Calculations on dibarium ferrite (Ba2Fe2O5) (space group Ama2) with r²SCAN yield a formation energy from the elements of -2.32 eV per atom. With r²SCAN+U, we obtain for Ge1 Ni1 O6 W1 (space group Pbcn) (remark: the magnetic order is undecided) a magnetic moment per atom of 0.22 μB/atom. Calculations on Al2 F10 N1 O2 Rb3 (space group Pmm2) with HSE yield a computed bandgap energy of 3.75 eV. With r²SCAN+rVV10, we obtain for O5 Sn1 W1 (space group P-1) an average volume per atom of 12.1 Å3/atom. In experiments on BaS (cubic, Fm-3m), the ionisation energy is 4.9 eV (298 K, photoelectric threshold). With r²SCAN, we obtain for the (100) surface plane of rock salt barium sulfide (space group Fm-3m) an ionization potential of 4.41 eV. Calculations on Ti15MnC8 (space group R3m) with GGA-PBEsol yield a formation energy from the elements of -0.65 eV per atom. Calculations on MgSiO2(CO3) (space group P21) with r²SCAN+rVV10 yield a computed bandgap energy of 5.05 eV. Calculations on As1 La1 Mn1 Te1 (space group I-4m2) with r²SCAN+rVV10 yield a formation energy from the elements of -1.25 eV per atom. Calculations on Ga2 O5 Zr1 (space group C2/m) with r²SCAN yield a D_calc of 5.35 g/cm³, an energy above the convex hull of competing phases of 129 meV per atom and a cohesion energy of 5.78 eV per atom. Calculations on the (001) surface plane of As2 Ca3 Fe2 La2 N6 Nb2 S1 (space group I4/mmm) with r²SCAN yield a surface energy σ of 0.64 J m⁻². Calculations on pyrochlore cadmium pyrotantalate with r²SCAN yield a formation energy from the elements of -2.51 eV per atom. With r²SCAN, we obtain for Mn2AlGe (space group P4/mmm) a G of 31 GPa and a Young's modulus (Y) of 82 GPa. With r²SCAN, we obtain for the (101) surface plane of Co5 Cu4 Se8 (space group P4/mmm) a surface energy σ of 0.45 J m⁻². Calculations on C2 Mn1 Y1 (space group Amm2) with r²SCAN yield a G of 99 GPa and a Young's modulus (Y) of 242 GPa. With GGA-PBEsol, we obtain for Sn1 Te3 Ti5 (space group Cm) a magnetic moment per atom of 0.00 μB/atom. In the lab, CuAlS2 (I-42d) shows a volume of 18.38 Å³/atom (diffraction). Calculations on chalcopyrite copper aluminum disulfide (space group I-42d) with r²SCAN+rVV10 yield an average volume per atom of 18.2 Å3/atom. With r²SCAN, we obtain for Ir2 Sc1 Ti1 (space group Fm-3m) a D_calc of 12.57 g/cm³, a cohesion energy of 6.69 eV per atom and a DOS(E_F) of 0.662 per eV per atom. Calculations on Ge8 In1 Rb7 Te12 (space group R3) (spin-restricted) with r²SCAN+rVV10 yield an average volume per atom of 35.9 Å3/atom. With r²SCAN+rVV10, we obtain for NbPdS3 (space group P-31m) a formation energy from the elements of -0.78 eV per atom. Calculations on Cr1 Ho2 O2 S4 (space group P21/c) with r²SCAN+rVV10 (remark: 4f moments left out) yield a largest site-resolved magnetic moment of 2.38 μB, a μ_0M_s of 0.16 T, a Fermi-level spin polarization magnitude of 100 % and an energy of the lowest non-ferromagnetic order relative to the ferromagnetic state of 7 meV per magnetic atom. With DD-r²SCANH with spin-orbit coupling, we obtain for NaNbO3 (space group I-42d) a difference between the lowest direct and fundamental band gaps (E_dir − E_g) in DD-r2SCANH of 0.39 eV. With r²SCAN, we obtain for Sc4ZrN2 (space group P63/mmc) a formation energy from the elements of -1.20 eV per atom. Calculations on As1 Ba1 F1 Mg1 (space group P4/nmm) with HSE yield a computed bandgap energy of 2.20 eV. Calculations on Ta5Ge (space group Pnna) with r²SCAN yield a magnetic moment per atom of 0.00 μB/atom.